r²SCAN+rVV10 run on K24Hg4BiAsTe10 (R3m, #160) finished: heat of formation = -0.99 eV/atom
r²SCAN+U run on CuV2O5 (P-1, #2) finished: heat of formation = -2.05 eV/atom
PBEsol run on Ti2TcAl (Pmma, #51) finished: heat of formation = -0.51 eV/atom
r²SCAN+rVV10 run on CaAg8Cd2MnGe4Te8Se8 (C2, #5) finished: heat of formation = -0.32 eV/atom
HSEsol run on Sc2WN4 (Pnma) finished: heat of formation = -1.40 eV/atom
r²SCAN+rVV10 run on AgS (Pnnm, #58) finished: heat of formation = 0.02 eV/atom
r2SCAN run on Sc2Ti3N6 (C2/m) finished: heat of formation = -1.83 eV/atom
r2SCAN run on CuAg5In2 (P4/mmm, #123) finished: heat of formation = 0.00 eV/atom
r²SCAN+rVV10 run on Rb2GaTaSe3S2 (C2, #5) finished: heat of formation = -1.18 eV/atom
r²SCANh run on In2Ga13SbO24 (P1, #1) finished: heat of formation = -1.98 eV/atom
r2SCAN run on CoNi7Si16H (I4mm, #107), no spin finished: heat of formation = -0.30 eV/atom
r2SCAN run on Ni9Cu3Ge4P2 (P-62m, #189) finished: heat of formation = -0.21 eV/atom
optB86b-vdW run on Ru11TcO47Br (P1, #1) finished: heat of formation = -0.79 eV/atom
r2SCAN run on BaP10 (Cmc21) finished: heat of formation = -0.34 eV/atom
r2SCAN run on moly disilicide (MoSi2) (Fddd, #70) finished: heat of formation = -0.38 eV/atom [measured: MoSi2 (I4/mmm): formation enthalpy -132 kJ/mol (298 K, Knudsen effusion)]
r2SCAN run on Ti3N (P6322, #182) finished: heat of formation = -1.08 eV/atom